Task: estimate the GGA-PBEsol result for monoclinic silver tellurite (Ag2TeO3) (C2/m, no. 12) (-3% uniaxial strain along [100]).
Answer: unit-cell parameter a 11.21 angstrom, length of lattice vector b 6.248 angstrom, lattice constant c 7.301 angstrom, density 5.956 g/cm^3, mean NN distance 2.008 angstrom and d_min(Ag–first shell) 2.046 angstrom

Task: estimate the GGA-PBEsol result for rock-salt boron nitride.
Answer: calculated minimum direct energy gap 5.858 eV
In experiments on BN (hexagonal (layered), P63/mmc), the smallest direct gap is 6.42 eV (film, 300 K, photocurrent excitation spectroscopy).

Q: What does optB88-vdW give for tetragonal AgAs2CaCo (I-4m2, no. 119) (-0.5% biaxial strain in the (001) plane)?
A: The density of states N(E) averaged over approximately EF ± 0.4 eV is 0.730 states/eV per atom and the maximum atom-resolved spin moment is 1.179 Bohr magnetons.

Task: estimate the GGA-PBEsol result for monoclinic ordered W0.5Mo0.5O3 (P21, no. 4).
Answer: compression modulus 48 GPa